{"compound": "ZrVSb", "space_group": "I4/mmm", "method": "PET-MAD-S 1.6 (machine-learned potential)", "V/N [Å³/atom]": 19.5}
{"compound": "LaB2C", "space_group": "R-3m", "method": "r²SCAN", "remark": "without LO-TO splitting", "ω_max(Γ) [1/cm]": 1344}
{"compound": "Pd8Te", "space_group": "I4/mmm", "method": "MACE-MPA-0 (machine-learned potential)", "V/N [Å³/atom]": 16.0}
{"compound": "MgIn2S4", "space_group": "P63mc", "expt.": "MgIn2S4 (Fd-3m): volume 21.80 Å³/atom (diffraction)", "method": "SevenNet-l3i5+D3(BJ) (machine-learned potential)", "V/N [Å³/atom]": 23.4}
{"compound": "V2RuPt3Si4", "space_group": "P-4m2", "system": "at 15 GPa", "method": "LDA", "net magnetization [μB/atom]": 0.11}
{"compound": "SrPdCoAl5", "space_group": "Imm2", "method": "PET-OMat-S (machine-learned potential)", "bulk modulus K [GPa]": 70}
{"compound": "Cs2LiBiCl6", "space_group": "Fm-3m", "method": "vdW-DF-cx", "V/N [Å³/atom]": 29.5}
{"compound": "C7H9NO2S", "space_group": "P1", "system": "at 1 GPa", "method": "HSE06+D3", "remark": "doubtful", "conduction-band effective mass [m0]": 1.99}